Computed values

formula; symmetry; system; functional; remark; result; measured
SiSn; P63mc, No. 186; -; SCAN; -; calculated Eg (direct) 0.575 eV; -
Ga2TeSe; P-6m2; -; PET-OMAD-S+D3(BJ) (machine-learned potential); -; ΔEf -0.36 eV per atom; -
SiC; Pmma, No. 51; -; GFN1-xTB (tight binding); doubtful: it relaxed to a cell whose proportions differ from the given one's by over 8%; volume per atom 11.6 Å3/atom; SiC (R3m): volume 10.33 Å³/atom (diffraction)
Nb3CN2; P-3m1; -2.4% biaxial strain in the (0001) plane; PET-MAD-S 1.6 (machine-learned potential); -; "strain energy 9.918 meV per atom; avg. in-plane stress (+ = tension) -5.996 GPa"; -
GaB2N2As; P3m1, No. 156; under 2.5 GPa; LDA; -; volume per atom 10.0 Å3/atom; -
Sn2HfSiO8; Cmm2; -; PBEsol; -; CBM effective mass 0.31 m_0; -
Ge2SiN4; Cc, No. 9; under 16 GPa; PBE+D3(BJ); -; CBM effective mass 0.39 m_0; -
Mo4S3Te5; Pm, No. 6; biaxial ε∥ = +1.5%, (001) plane; PBE+D3(BJ); -; "cell parameter a 6.172 Å; b 3.387 Å; lattice parameter c 12.60 Å; calculated density 7.053 g/cc; mean nearest-neighbour (NN) spacing 2.565 Å; smallest first-neighbour distance of tellurium 2.697 Å"; -
Ta2O5; I4/mmm; -; MACE-MPA-0+D3(BJ) (machine-learned potential); -; ΔE relative to C2/m 147.3 meV per atom; -
NbTaC; P21/m, No. 11; -; PET-OMat-S (machine-learned potential); -; volume per atom 14.1 Å3/atom; -
MnCoO3; R-3; -; PBE+U; -; magnetization M 0.00 Bohr magnetons per atom; saturation moment per atom 0.14 μB (ilmenite, approximate, per formula unit)
GeSi3; P-4m2; +2% biaxial strain in the (100) plane, other dimensions held; PET-MAD-S 1.6 (machine-learned potential); -; "strain energy 10.14 meV per atom; avg. in-plane stress (+ = tension) 3.756 GPa"; -
Fe3Co3Ga2C; P4mm; +0.5% biaxial strain in the (001) plane; PBE; -; volume per atom 11.3 Å3/atom; -
AlAg3Co2; P2/m, No. 10; in the unit cell of Co2Ag3Cu; PBEsol; -; "DOS within ~0.2 eV of EF 0.957 states/eV per atom; spin polarization near the Fermi level -66.57 %; highest spin magnetic moment among all atomic sites 1.458 μ_B"; -
BiSb3Se2Te4; -; ultrathin sheet, uniaxial strain of +0.5% parallel to the shortest primitive vector; HSE06@PBE; -; calculated Eg (direct) 1.310 eV; -
Sr2TeCl2; Ibam, No. 72; -; PET-MAD-S 1.6+D3(BJ) (machine-learned potential); -; lowest q = 0 optical phonon frequency ν_opt (minus sign if imaginary) -50.95 1/cm; -